Crystal & Symmetry & System & Method & Remark & Computed E$_g$ (direct) [eV] & expt. \\
\hline
Cd$_4$P$_6$ICl & No. 5 & - & revPBE & - & 1.630 & - \\
NbWReS$_6$ & - & 2D form, -0.5% uniaxial strain in its plane, at right angles to a shortest lattice vector & HSE06@PBE & - & 1.892 & - \\
TaSbO$_5$ & No. 10 & - & PBE & - & 1.235 & - \\
h-BN & No. 194 & - & GW (G0W0@PBE) & - & 4.933 & BN (hexagonal (h-BN), P63/mmc): smallest direct gap = 6.45 eV (film, doped, 300 K, photocurrent excitation spectroscopy) \\
Cs$_4$HfTiCl$_{12}$ & No. 166 & - & RPBE & - & 2.478 & - \\
BiIn3O6 & R3 & +1.2% biaxial strain in the (11-20) plane & PBE & - & 2.329 & - \\
BaSrTiSnO$_6$ & No. 47 & - & PBEsol & - & 2.960 & - \\
Bi$_3$SbSTe$_5$ & No. 1 & +0.75% shear strain between [010] and [100] & PBE+D3(BJ) & doubtful: it relaxed to a cell whose proportions differ from the given one's by over 8% & 0.124 & - \\
LiGe2N3 & Cmc21 & on the lattice of LiSi2N3 & HSEsol & - & 4.974 & unstrained LiGe2N3 (Cmc21): band gap = 4.16 eV \\
Nb$_2$O$_5$ & No. 59 & - & LDA & - & 2.928 & Nb2O5 (orthorhombic, Pbam): band gap = 3.5 eV \\
AlBN$_2$ & No. 156 & at 2 GPa & GW (G0W0@PBE) & - & 6.547 & - \\
HgBr & I4/mmm & +1.12% shear strain between [110] and [001] & HSE06@PBE & - & 3.349 & - \\
CdZn$_2$S$_2$Te & No. 44 & - & HSE06@PBE & - & 1.366 & - \\
Cu$_2$O & No. 224 & - & GW (G0W0@LDA) & - & 1.304 & band gap = 2.1 eV (cuprite) \\
SbSBr & No. 62 & +2% biaxial strain in the (010) plane, other dimensions held & PBE+D3 & - & 1.765 & unstrained SbSBr (Pnma): band gap = 2.22 eV \\
Li$_3$Ag$_2$F$_5$ & No. 71 & -0.8% biaxial strain in the (001) plane & PBEsol+D3(BJ) & - & 1.081 & - \\